PBE predicts that alpha-CsPbI₃ (Pm3̄m) has an isotropic Poisson ratio (VRH) of 0.306, an aggregate compressional wave velocity VP of 2.277 km s⁻¹, a polycrystalline transverse sound velocity of 1.203 km s⁻¹ and a Debye temperature derived from elastic moduli of 106.8 K.
r2SCAN predicts that Fe₂PCl (P4mm) (remark: doubtful) has an electronic density of states near the Fermi level (within about 0.4 eV) of 0.676 states/eV per atom.
GFN1-xTB (tight binding) gives Ru7Ni (P4/mmm) (remark: doubtful: it relaxed to a cell whose proportions differ from the given one's by over 8%) a V/N of 15 Å3/atom.
PW91 predicts that TiRh (P4/mmm) (+2.4% biaxial strain in the (001) plane) has an electronic density of states near the Fermi level (within about 0.2 eV) of 1.334 states/eV per atom, a mean carrier speed at the Fermi energy of 3.400 10⁵ m/s and an average in-plane stress (tensile positive) of 2.061 GPa.
PBEsol gives Fe₅B₂Si (I4/mcm) (+1.5% uniaxial deformation along [001]) a net magnetization of 1.1 μB/atom. Measurements on unstrained Fe5B2Si (tetragonal Cr5B3-type, I4/mcm) find a saturation moment per atom of 1.169 μB (powder, 10 K, M(H) magnetisation).
MEAM (force field) gives L10-ordered PtFe (-1.5% isotropic strain within the (110) plane) (remark: not the ground state) a V/N of 13 Å3/atom. In experiments on unstrained PtFe (P4/mmm), the volume is 13.80 Å³/atom (diffraction).
HSE06@PBE gives ZnSn₂GeO₄ (Cm) a calculated band gap of 1.9 eV.
PBE predicts that BeHgS2 (R3m) has a mh* (harmonic average over directions) of 0.343 m0, an isotropic shear modulus μ (Hill approximation) of 27.22 GPa, an E_Hill of 71.37 GPa, a C11 of 85.57 GPa and a C12 of 39.52 GPa.